- gallium aluminum nitride GaAl2N3 (I-4m2), +1.6% [100] uniaxial strain: LDA calculated min. direct gap 3.239 eV; vs measured: GaAl2N3 (alloy, P63mc): band gap = 4.87 eV (film, optical transmittance and reflectance)
- BeTe (beryllium telluride) (F-43m), +1.5% axial strain along [001] at fixed cross-section: r2SCAN average nearest-neighbour interatomic distance 2.464 Å, shortest Be–neighbor distance in the first coordination shell 2.464 Å, distance from beryllium to the furthest atom in its first coordination sphere 2.464 Å
- Mg4STe3 (Cm), biaxially strained by -2% in the (001) plane: r2SCAN calculated min. direct gap 2.531 eV
- Sr-La-Pd-Au compound SrLaPd6Au4 (Immm): PBEsol+SOC N(E) within ~0.4 eV of E_F 0.513 states/eV per atom
- MoGeO2 (R-3m), -3% axial strain along [11-20] at fixed cross-section: HSE06 (remark: without LO-TO splitting) maximum zone-center phonon frequency (no LO-TO splitting) 604 cm^-1
- Cu2CdSnSe3Te (Cm): LDA bulk modulus K 63 GPa
- Ge2Bi2TeSe5 (Cm): r2SCAN+D3(BJ) electron band mass 0.15 m₀
- Ba-Pt-In compound BaPt2In2 (I4/mmm): SevenNet-0 (machine-learned potential) heat of formation -0.71 eV per atom